Na2PtC2 (P-3m1, #164) | DFT-PBE | mass per unit volume 4.683 g/cm³ | mean nearest-neighbour (NN) spacing 1.982 Å | unit-cell parameter a 4.567 Å | unit cell dimension c 5.205 Å | mean distance between the sodium site and the 3 closest atoms 2.696 Å; vs measured: a = 4.503, c = 5.205 Å (powder)
Mg2Sb (Fm-3m, #225), with the lattice vectors of Mg2Pb | SevenNet-0 (machine-learned potential) | shear modulus (VRH average) 10.00 GPa | VRH-averaged elastic modulus E 27.30 GPa | elastic stiffness coefficient c11 45.83 GPa | elastic stiffness coefficient c12 27.71 GPa | elastic stiffness coefficient c44 10.68 GPa | Hill-averaged Poisson ratio 0.365
kappa-Hf9Mo4Co | DFT-PBE | E_form -0.17 eV atom⁻¹
PbBi2RuO6 (Pmm2), at 4 GPa | DFT-r2SCAN | unit-cell parameter a 3.922 Å | lattice parameter b 7.142 Å | unit cell dimension c 5.463 Å | mass per unit volume 8.924 g/cm³ | mean nearest-neighbour (NN) spacing 2.059 Å | shortest Ru nearest-neighbour distance 1.814 Å
Li8O3S (P-42m, #111) | DFT-PBE | electron effective mass m* 0.47 m₀
MgVO3 (Pm-3m, #221) | DFT-r2SCAN | volume per atom 10.4 Å^3/atom; vs measured: MgVO3 (Cmmm): volume 13.88 Å³/atom (diffraction)
hcp iridium, -1% biaxial strain parallel to (0001) | DFT-r2SCAN | volume per atom 14.2 Å^3/atom; vs measured: unstrained Ir (Fm-3m): volume 14.15 Å³/atom (diffraction)
ZB indium monophosphide, -2% biaxial strain parallel to (001) | DFT-HSE06 | computed energy gap 1.37 eV; vs measured: unstrained InP (cubic (-43m), F-43m): band gap 1.35 eV
LiMnO2 (P2/c), at 6 GPa | PBE+U | highest spin magnetic moment among all atomic sites 3.707 μB; vs measured: LiMnO2 (Pmmn) at ambient pressure: ordered moment 3.69 μB (for Mn, 11 K, neutron powder diffraction)
ordered PbS0.5Te0.5 (C2/m, #12), C2/m atomic arrangement | SevenNet-0 (machine-learned potential) | volume per atom 31.2 Å^3/atom
YRe2SiC (Cmcm, #63) | DFT-r2SCAN | electronic DOS in a window of about ±0.2 eV centered on the Fermi energy 0.425 states/eV per atom
NaCaIn3P4 (P-43m, #215) | PBE+D4 | elastic stiffness coefficient c44 17.26 GPa | Hill-averaged Poisson ratio 0.342 | vL (polycrystal) 4.488 km/s | shear sound speed (polycrystalline) 2.198 km/s | Debye temperature derived from elastic moduli 246.9 K